[r²SCAN] tetragonal Sc₄CoRu₃ in I4/mmm, (211) slab: work function = 3.47 eV
[HSE06 with spin-orbit coupling where it matters, averaged at 300 K, over all directions] Ag3AuTe2 in I4132: mean hole mass in HSE06 = 0.82 mₑ
[r²SCAN] orthorhombic Sc₆FeCu₅ in Immm: density = 5.31 g/cm³, energy above competing phases = 45 meV/atom, cohesive energy = 4.23 eV/atom, states at Fermi level = 0.72 per eV per atom
[r2SCAN+rVV10] cubic AgI (silver monoiodide) in F4̄3m: net magnetic moment = 0.00 μB per atom
[r2SCAN+rVV10] tetragonal Ag₂CdSiTe₄ in I4̄: density = 5.80 g/cm³, energy above competing phases = 6 meV/atom, cohesive energy = 3.00 eV/atom
[r²SCAN] orthorhombic HfWRe in Imma, (013) slab: work function = 4.14 eV
[r²SCAN] Ta18MoGe11 in C2, (20-1) surface: surface energy = 1.71 J/m²
[r²SCAN] monoclinic Nb₅In in C2/m, (112̄) slab: work function = 4.35 eV
[r2SCAN+rVV10] monoclinic AgCdInSe₃ in Cm: formation energy = -0.56 eV per atom
[r2SCAN+U] clinopyroxene CaFeSi₂O₆: density = 3.64 g/cm³, energy above competing phases = -8 meV/atom [expt.: density 3.65 g/cm³ (hedenbergite, calculated from X-ray cell)]
[r²SCAN] monoclinic Ti₄InN in C2/m, (001) slab: surface energy = 1.86 J/m²
[r2SCAN+rVV10] YScAl in Cmcm: net magnetic moment = 0.00 μB per atom
[r²SCAN] tetragonal LaCo₂Ge₂ in I4/mmm: formation energy = -0.54 eV per atom
[r2SCAN+rVV10] monoclinic Sr₂(O₂)F₂ in C2/m: shear modulus = 33 GPa, Young's modulus = 88 GPa
[r²SCAN] Zr₂AlC MAX phase, dilute Ta impurity: heat of solution of Ta at saturation = 0.01 eV, change of volume by one atom of Ta = -6.2 Å³
[the study of a defect (r2SCAN, against HSE06's band edges)] eulytite (bismuth orthosilicate), Mg interstitial: defect's formation energy in mid-gap, under the growth that favours it = 2.50 eV, interstitial's formation energy in mid-gap, from its element = -1.38 eV
[r²SCAN] cubic Gd₃ZrO in Pm3̄m: calculated band gap = 0.00 eV
[HSE06] LiAlSe2 in Pna21: net magnetic moment = 0.00 μB per atom
[r²SCAN] hexagonal Ti₂SiC in P6₃/mmc, dilute Br impurity: heat of solution of Br on C's site = 3.28 eV, heat of solution of Br on C's site at saturation = 4.89 eV, change of volume by one atom of Br on C's site = 14.1 Å³
[r²SCAN] tetragonal Fe₅AlSi₄ in P4/mmm, Mg interstitial (remark: with one Si atom pushed out of its site, with the framework broken): binding energy of one added Mg atom = -7.32 eV
[HSE06] cubic Ba₂ZrSnO₆ in Fm3̄m: net magnetic moment = 0.00 μB per atom
[r²SCAN] orthorhombic CaAlO(BO₃) in Ccc2, (010) slab: surface energy = 0.44 J/m²
[HSE06] tetragonal Y₂SiS in I4₁/amd: bulk modulus in HSE06 = 78 GPa, shear modulus in HSE06 = 55 GPa, Young's modulus in HSE06 = 134 GPa
[DD-RSH-CAM with spin-orbit coupling] wurtz-kesterite CZSiS: calculated excess of the least direct gap over the band gap by DD-RSH-CAM = 0.00 eV
[r2SCAN+rVV10] Rb3NbTe2Se2 in Pnma: bulk modulus = 16 GPa
[HSE06] trigonal Ga₃SiCN₃ in P3m1: calculated least direct gap = 3.46 eV, calculated band gap with spin-orbit coupling = 3.45 eV
[r²SCAN] monoclinic Ag₈Zn₄Sc₃MoF₂₈ in Pm: bulk modulus = 67 GPa
[r²SCAN] ZnTe (zinc telluride), (331) slab (remark: may be polar): surface energy = 0.48 J/m² [expt.: ZnTe (F-43m): surface energy 0.56 J/m² ((110) face, fracture energy, fracture experiments)]
[r²SCAN] rhombohedral CrSiTe₃ (chromium silicon tritelluride) in R3̄: calculated band gap = 0.69 eV [expt.: band gap 0.4 eV (layered rhombohedral R-3, single crystal, 300 K, UV-visible absorption)]
[HSE06] monoclinic In₂GeSe₄ in C2/m: calculated band gap = 0.55 eV
[HSE06] triclinic Ba₇MgW₈N₂₄ in P1: formation energy = -0.54 eV per atom
[HSEsol] monoclinic Zn₁₆PbSi₁₆Sb₃₁ in C2: formation energy = 0.00 eV per atom